tetragonal VTaC2 in #123, neutral vanadium vacancy, 32-site supercell, all Δμ = 0 relative to the elemental phases
functional: DFT-PBEsol
remark: doubtful: it includes the strain energy of another functional's geometry
E_form: 4.35 eV

monoclinic ordered Ge2.5Si0.5N4 in #6, neutral nitrogen vacancy (site 2 of 8), 28-site supercell, all Δμ = 0 relative to the elemental phases
functional: DFT-r2SCAN
remark: doubtful: it includes the strain energy of another functional's geometry
E_form: 3.98 eV

monoclinic TlBS3 in #14, (010) surface plane, film 11.8 angstroms in thickness
functional: DFT-r2SCAN
calculated energy band gap: 2.26 eV

Fe4Co3NiAl8 in Pm-3m
functional: PET-OMat-S (machine-learned potential)
E_form: -0.49 eV per atom

orthorhombic Zn3CdSSeTe2 in #25
functional: r2SCAN+rVV10
remark: doubtful: it includes the strain energy of another functional's geometry
alloy formation enthalpy from the Pmm2 parent compounds Cd4SSeTe2 and Zn4SSeTe2: 7.819 meV per atom

rhombohedral Sb2Se3, neutral selenium vacancy (6-fold site), supercell of 35 atoms
functional: DFT-HSE06
remark: doubtful
net spin magnetization integrated over the cell: 0.000 μB

TaNbN2 in Cmc21, (110) surface, 8.2 Å film
functional: PET-OMat-S (machine-learned potential)
γ_surf: 2.61 J/m²

cubic LiMg3Ag4 in #229, aluminum replacing lithium, 1 out of 4
functional: DFT-r2SCAN
DOS near E_F (about ±0.4 eV): 0.290 states/eV per atom

IrSe2 in C2/m
functional: DFT-PBEsol
E_form: -0.35 eV per atom

rhombohedral ordered Mg0.25Zn0.75O in #166
functional: DFT-r2SCAN
calculated energy band gap: 2.05 eV
lab value: Mg0.25Zn0.75O (alloy, wurtzite, P63mc): band gap = 3.8 eV (film, 300 K, optical absorption)

stishovite (SiO2), (001) surface plane, film 6.7 angstroms in thickness
functional: DFT-PBE
remark: doubtful: it includes the strain energy of another functional's geometry
γ_surf: 2.64 J/m²
lab value: SiO2 (amorphous, fused silica): mean surface energy = 0.3 J/m² (approximate, solid-vapour)

SnSi2 in C2/m, neutral Sn-on-Si antisite (next to 3 Si and 1 Sn), 36-atom cell
functional: DFT-PBE
mean radial displacement of the defect's first coordination shell (positive outward): 0.174 angstrom
maximum host-atom displacement: 0.181 angstrom

ThCr2Si2-type LaCo2P2 in I4/mmm, (101) surface, 7.1 Å film
functional: DFT-PBEsol
γ_surf: 1.49 J/m²

CrTiZrN3 in P3m1, neutral Ti-on-Cr antisite, 24-atom cell
functional: DFT-PBE
mean radial displacement of the defect's first coordination shell (positive outward): 0.021 angstrom
maximum host-atom displacement: 0.052 angstrom

monoclinic BiSb3Se2Te4 in #8, 2D sheet, 2L
functional: PBE+D3(BJ)
calculated minimum direct band gap: 0.459 eV

trigonal PtCuAl3 in #164, cobalt replacing aluminum (next to 6 Al, 1 Cu and 4 Pt), 1 out of 18
functional: optB86b-vdW
DOS near E_F (about ±0.4 eV): 0.291 states/eV per atom
spin polarization near E_F: -29.31 %
net spin magnetization integrated over the cell: 1.809 μB
largest local spin magnetic moment μ_spin: 1.499 μB